First-principles data

revPBE+D3(BJ) run on Ba₂AgSb [Fm3̄m] (remark: without LO-TO splitting) finished: highest optical phonon frequency at Γ = 104 cm^-1
PET-OMAD-S (machine-learned potential) run on Ti₂Pt₂SiGe [P4̄m2], -3.6% uniaxial deformation along [100], cell otherwise fixed finished: lowest zone-center optical phonon frequency (negative if imaginary) = 107.5 cm^-1
hybrid DFT (HSE06) run on 1T-HfSe₂ [P3̄m1] finished: computed E_g^dir = 2.151 eV [measured: smallest direct gap 2.02 eV (1T, reflectivity)]
PBE+U run on Ni₂Mn₂O₇ [Fd3̄m] finished: magnetic moment per atom = 0.73 μB/atom
DFT (PBEsol) run on Zn₃O₄ [Fd3̄m], +2.4% biaxial strain parallel to (111) finished: lattice parameter along the a axis = 8.481 Å, density = 5.674 g cm⁻³, mean nearest-neighbour distance = 1.984 Å, distance from zinc to the closest atom in its first coordination shell = 1.946 Å, maximum first-shell Zn–neighbour separation r_max = 2.052 Å, strain along the (111) plane normal = -2.231 %
DFT (PBEsol) run on RuPd2Ir3Si3 [Amm2] finished: volume = 13.9 A^3/atom
DFT (LDA) run on InAlGaN₃ [Cm] finished: heat of formation = -0.87 eV per atom
DFT (PBE) run on κ-Fe₃AlC [Pm3̄m] (remark: doubtful) finished: volume = 10.6 A^3/atom
revPBE run on hexagonal MoP, +3.38% [11̄00]/[112̄0] shear strain (remark: without LO-TO splitting) finished: highest optical phonon frequency at Γ = 397 cm^-1 [measured: unstrained MoP (P-6m2): highest zone-centre phonon 409 cm⁻¹ (single crystal, Raman at room temperature)]
DFT (LDA) run on AlV [P6̄m2], +1.5% biaxial strain parallel to (0001) finished: volume = 14.0 A^3/atom
SevenNet-l3i5 (machine-learned potential) run on Cu₂HgHfS₄ [I4̄2m] (remark: without LO-TO splitting) finished: highest optical phonon frequency at Γ = 365 cm^-1
DFT (LDA) run on CrNi3Tl2Se4 [P-4m2] finished: magnetic moment per atom = 0.22 μB/atom